DFT results

Compound & Symmetry & Case & Functional & Calculated VBM–CBM gap [eV] & observed \\
\hline
Cs3KAu2AsP & Pm, #6 & +2% biaxial strain in the (001) plane, other dimensions held & DD-r2SCANH & 1.9 & - \\
Sr2CdO3 & Immm, #71 & - & r2SCAN0 & 4.4 & - \\
RbIrS2 & R-3m, #166 & - & PBEsol & 1.1 & - \\
Ca3SeC3 & P-6m2, #187 & +1% biaxial strain in the (0001) plane & r2SCAN & 1.5 & - \\
Al2C3 & C2/m, #12 & - & r2SCAN & 0.0 & - \\
Zr3Te2 & I4/mmm, #139 & - & HSEsol & 0.0 & - \\
SiTe & Cmc21 & -1% biaxial strain in the (010) plane & evGW@r2SCAN & 1.2 & unstrained SiTe (amorphous): optical gap 1.24 eV (mobility edge to mobility edge transition, pump-probe reflectivity) \\
Ba3V2O8 & R-3m & -0.5% biaxial strain in the (0001) plane & DD-r2SCANH & 6.7 & unstrained Ba3V2O8 (R-3m): band gap 3.8 eV (powder, diffuse reflectance) \\
Ba3P2O2Te6 & P-3m1, #164 & - & HSE06 & 0.5 & - \\
PbGe2Si5 & R3m, #160 & - & HSEsol & 0.0 & - \\
RuCuIn & P4/nmm & - & HSE06 & 0.0 & - \\
ZnSiN2 & I-42d, #122 & at 15 GPa & HISS & 5.3 & - \\